We ran SevenNet-0 (machine-learned potential) on beta-cristobalite SiO₂ in I4̄2d, tetragonal and found that its V/N is 15.7 A^3/atom. As measured, SiO2 (P3221) has a volume of 12.58 Å³/atom (298 K, diffraction). When platinum nickel silicide (PtNiSi₂) in Pmc2₁, orthorhombic is calculated with PET-OMat-S (machine-learned potential), the V/N is 13.7 A^3/atom. When Fe₃Co₂Ni intermetallic in P4/mmm, tetragonal is calculated with DFT-PBE, the V/N is 11.5 A^3/atom. We ran PET-OMat-S (machine-learned potential) on SiGe₄C₃ in P4̄3m, cubic and found that its V/N is 14.5 A^3/atom. When CdBi2O6 in Pmn21 is calculated with DFT-PBEsol, the V/N is 14.2 A^3/atom. In the lab, CdBi2O6 (P321) shows a volume of 13.93 Å³/atom (diffraction). We ran PBE+D3(BJ) on Sb₈Te₅S₇ in Pm, monoclinic and found that its V/N is 27.1 A^3/atom. We ran MACE-MPA-0 (machine-learned potential) on strontium calcium tin oxide (SrCaSn₂O₆) in I4̄2m, tetragonal and found that its V/N is 13.3 A^3/atom. When barium titanium niobium oxide (Ba₂TiNbO₆) in Fm3̄m, cubic is calculated with AM05, the V/N is 13.1 A^3/atom.